Computed values

Compound; Space group; Case; Method; Remark; Result; observed
SbSBr; Pnma; -; HSE06 hybrid DFT; -; computed Eg^dir 2.58 eV; band gap = 2.2 eV (single crystal, photoconductivity spectrum)
Fe3Al2Si4; Cmcm; -; r2SCAN0; -; spin magnetic moment of Fe 2.15 Bohr magnetons; -
monoclinic Cs3Nb2AsSe11; Cc; -; BLYP; -; formation energy from the elements -0.8 eV/atom; -
anatase (TiO2); -; -; revTPSS; -; cell volume per atom 12 Å³ per atom; volume = 11.35 Å³/atom (298 K, diffraction)
α-Co; P63/mmc; -; r2SCAN+rVV10; -; cell volume per atom 11 Å³ per atom; volume = 11.07 Å³/atom (diffraction)
AlB2-type TiB2; P6/mmm; -; vdW-DF-cx; -; "second-order elastic constant C33 458 GPa; second-order elastic constant C44 267 GPa; second-order elastic constant C66 293 GPa"; C33 = 432 GPa (single crystal, dynamic resonance), C44 = 260 GPa (single crystal, dynamic resonance), C66 = 302.7 GPa (resonant ultrasound spectroscopy)
alpha-CdSO4; -; -; BLYP; -; cell volume per atom 14 Å³ per atom; volume = 12.12 Å³/atom (diffraction)
α-SnSe; Pnma; -; PBE0; of the electrons alone, at long wavelengths; "index of refraction 3.56; birefringence magnitude 0.212"; refractive index = 3.8 (at 589 nm)
face-centered cubic Rh; -; -; revPBE; -; "shear modulus (isotropic average) 146 GPa; isotropic modulus of elasticity E 366 GPa; polycrystalline Poisson's ratio ν 0.251; second-order elastic constant C11 392 GPa; second-order elastic constant C12 171 GPa; second-order elastic constant C13 171 GPa"; shear modulus = 150 GPa (fcc, 293 K), Young's modulus = 386 GPa (fcc), Poisson's ratio = 0.258, C11 = 413 GPa (fcc, 300 K), C12 = 193.5 GPa (single crystal, 300 K)
orthorhombic Al2W3O12; Pbcn; -; DFT (PBEsol); -; "shear modulus (isotropic average) 40.1 GPa; isotropic modulus of elasticity E 96.6 GPa; polycrystalline Poisson's ratio ν 0.203; second-order elastic constant C11 85.4 GPa; second-order elastic constant C12 17.0 GPa; second-order elastic constant C13 14.6 GPa"; -
CsCl-type TmCd; -; -; BLYP; -; "longitudinal acoustic velocity (vL) 3.10 km s⁻¹; shear wave velocity 1.61 km s⁻¹; Debye temperature TD 177 K"; -
cubic C; Fd-3m; -; MS2; -; "TO phonon frequency at Γ 1366 cm-1; long-wavelength LO phonon frequency ωLO 1366 cm-1"; zone-centre TO phonon = 1282 cm⁻¹ (diamond, 298 K, isotopically enriched 13C, degenerate TO/LO, approximate), zone-centre LO phonon = 1331 cm⁻¹ (diamond, degenerate with TO, Raman)
marcasite-type FeSe2; Pnnm; -; rev-vdW-DF2; -; formation energy from the elements -0.4 eV/atom; formation enthalpy = -108.7 kJ/mol (powder, 298.15 K, assessed thermochemical data)
rhombohedral B4C; R-3m; -; HSE06+D3; -; computed VBM–CBM gap 2.5 eV; band gap = 2.1 eV (rhombohedral, 298 K, listed as direct)
orthorhombic Cs4Ge(P2Se6)2; Pca21; -; revPBE; it relaxed far from the starting structure; formation energy from the elements -0.6 eV/atom; -
orthorhombic LaGaO3; Pnma; -; vdW-DF2; -; "unit-cell parameter a 5.713 Å; lattice constant b 8.038 Å; c lattice constant 5.668 Å"; a = 3.875 Å (perovskite, on the paper's own axes)
tetragonal Li2PbGeS4; I-42m; -; r2SCAN meta-GGA; -; formation energy from the elements -1.0 eV/atom; -
magnetoplumbite (PbFe12O19); -; -; HSE06, corrected for spin-orbit coupling; -; computed VBM–CBM gap 2.8 eV; band gap = 2.3 eV (n-type electrode)
columbite-type NiNb2O6; -; -; DFT (PBEsol); -; spin magnetic moment of Ni 1.49 Bohr magnetons; -
rock-salt KBr; Fm-3m; -; r2SCAN+rVV10; -; TO phonon frequency at Γ 125 cm-1; zone-centre TO phonon = 114.8 cm⁻¹ (NaCl structure, hyper-Raman)
cubic Cd4As2Br3; Pa-3; on the r2SCAN+rVV10 structure; G0W0@HSE06; -; computed Eg^dir 2.32 eV; -
rock-salt PbTe; -; -; LAK; -; formation energy from the elements -0.5 eV/atom; formation enthalpy = -70.2 kJ/mol (NaCl type (B1), 298 K)
orthorhombic Sr2Si5N8; Pmn21; -; AM05; -; "unit-cell parameter a 5.709 Å; lattice constant b 6.845 Å; c lattice constant 9.344 Å"; -
orthorhombic CsTmCdTe3; Cmcm; -; DFT (PBE); -; formation energy from the elements -1.1 eV/atom; -
o-LiBH4; -; -; vdW-DF-cx; -; formation energy from the elements -0.3 eV/atom; formation enthalpy = -186.6 kJ/mol, or -0.3223 eV/atom (298 K)
SrGa2S4; Fddd; -; SCAN; -; "unit-cell parameter a 12.232 Å; lattice constant b 20.524 Å; c lattice constant 20.900 Å"; a = 12.222, b = 20.501, c = 20.843 Å (orthorhombic layered, single crystal, 293 K, Fddd setting, single-crystal XRD, on the paper's own axes)
alpha-Ta2C; -; -; rVV10; -; "unit-cell parameter a 3.138 Å; c lattice constant 4.990 Å"; a = 3.103, c = 4.938 Å (β, hexagonal)
chalcopyrite ZnGeP2; -; -; r2SCAN+D3; -; ω_max(Γ) with LO-TO splitting 409 cm-1; -
pyrochlore Cd2Re2O7; -; -; revPBE+D3; -; formation energy from the elements -1.3 eV/atom; -
orthorhombic FeTe2; -; -; B3LYP; -; formation energy from the elements 0.0 eV/atom; formation enthalpy = -17.2 kcal/mol (298 K)
orthorhombic Ba2GdInTe5; Cmc21; -; DFT (PBE); -; computed VBM–CBM gap 0.7 eV; -
monoclinic Na2Ti6O13; C2/m; on the r2SCAN structure; LC-ωPBE; -; computed VBM–CBM gap 10.0 eV; band gap = 3.5 eV (powder)